Calculated properties

When the (112̄0) rhombohedral O2 Pb1 Sn1 surface [R3m] (film 3.8 angstroms in thickness) is calculated with PBEsol, the valence band maximum below the vacuum level is 4.59 eV.
Measurements on the (001) surface of TiO2 (P42/mnm) find an ionisation energy of 7.36 eV (single crystal, (001) face, photoelectron spectroscopy). When the (001) rutile TiO₂ surface [P4₂/mnm] (film 14.6 angstroms in thickness) is calculated with HSE06, the valence band maximum below the vacuum level is 6.92 eV.
When the (112̄0) rhombohedral ordered AlP₀.₅As₀.₅ surface [R3m] (film 13.8 angstroms in thickness) is calculated with PW91, the valence band maximum below the vacuum level is 5.52 eV.
We ran PBE on the (112̄0) trigonal Al1 B1 N2 surface [P3m1] (film 12.8 angstroms in thickness) and found that its valence band maximum below the vacuum level is 4.44 eV.
We ran PBE+D3(BJ) on the (010) orthorhombic Al2 Ga1 P3 surface [Imm2] (film 5.8 angstroms in thickness) and found that its valence band maximum below the vacuum level is 5.52 eV.
We ran HSE06@PBE on an ultrathin sheet of 2H-WSSe (2-layer stack) (remark: doubtful) and found that its valence band maximum below the vacuum level is 5.87 eV.
We ran PBE on the (110) tetragonal ordered Sc₀.₅In₀.₅N surface [P4/mmm] (film 9.1 angstroms in thickness) and found that its valence band maximum below the vacuum level is 3.78 eV.
When the (112̄0) rhombohedral Bi1 Li2 Nb1 O6 surface [R3̄] (film 7.8 angstroms in thickness) is calculated with PBE, the valence band maximum below the vacuum level is 6.98 eV.
When the (112̄0) rhombohedral Al1 O3 Sc1 surface [R3c] (film 7.7 angstroms in thickness) is calculated with PBE, the valence band maximum below the vacuum level is 6.56 eV.
When the (010) monoclinic ordered Sc₀.₅In₀.₂₅Al₀.₂₅N surface [C2/m] (film 7.9 angstroms in thickness) is calculated with LDA, the valence band maximum below the vacuum level is 4.12 eV.
When the (110) zincblende Sn₀.₅Ge₀.₅ surface (film thickness: 8.6 Å, termination: H) is calculated with r2SCAN, the valence band maximum below the vacuum level is 4.63 eV.
When the (112̄0) rhombohedral ordered Sn₀.₂Ge₀.₈Se₀.₂Te₀.₈ surface [R3m] (film 6.3 angstroms in thickness) is calculated with HSE03, the valence band maximum below the vacuum level is 5.17 eV.
When the (101) tetragonal Hf1 O2 surface [P4₂/nmc] (film 11.7 angstroms in thickness) is calculated with PBEsol, the valence band maximum below the vacuum level is 6.82 eV.
When a (001)-oriented film of Cl1 K1 (≈12 Å thick, K → Na substitution at the outermost K sites) is calculated with HSE06, the valence band maximum below the vacuum level is 7.74 eV.
We ran HSE06@PBE on a (100) film of TaPO5 (about 10 Å thick (on the ordered crystal's own axes), with S for the outermost O) and found that its valence band maximum below the vacuum level is 6.97 eV.
We ran optB86b-vdW on the (001) tetragonal scheelite BiVO₄ surface [I4₁/a] (film 11.6 angstroms in thickness) and found that its valence band maximum below the vacuum level is 7.37 eV.